Ga₅P₃As₂ in Cm / GFN1-xTB (tight binding) / volume: 23.0 Å³/atom
SiGe in Pmma / PBEsol / volume: 21.7 Å³/atom
InAl₂BN₄ in P3m1 / r2SCAN / volume: 10.6 Å³/atom
Ge₄SSe₂Te in Pm, -3% [010] uniaxial strain, lateral dimensions fixed / LDA (remark: doubtful: the gap is so narrow that the bands may be inverted) / mean electron effective mass: 0.23 m_e
intermetallic CrMnBi₂ in Pnnm / PBEsol / formation energy: 0.37 eV/atom
H₄CuO₂Cl₂ in C2/m / PBE+U (remark: not the ground state) / net magnetic moment: 0.11 μB/atom
In₃P₂As in Pmm2 / PET-OMat-S+D3(BJ) (machine-learned potential) / formation energy: -0.18 eV/atom
CoBr2 in P-3m1 / LDA / volume: 20.6 Å³/atom
copper zinc tin selenide (Cu₂ZnSnSe₄) in I-42m / PBEsol (remark: without LO-TO splitting) / highest zone-center phonon frequency: 223 cm-1; vs measured: Cu2ZnSnSe4 (I-4): highest zone-centre phonon = 236 cm⁻¹ (powder, Raman)
iron cobalt boride (FeCoB₂) in Pmn2₁ / SevenNet-l3i5 (machine-learned potential) / volume: 7.9 Å³/atom
scandium tantalum boride (ScTaB₄) in Pmmm / PBE / formation energy: -0.90 eV/atom
B1 VC, under biaxial strain of +0.8% in the (001) plane / PBEsol / volume: 8.9 Å³/atom; vs measured: unstrained VC (Fm-3m): volume = 9.14 Å³/atom (diffraction)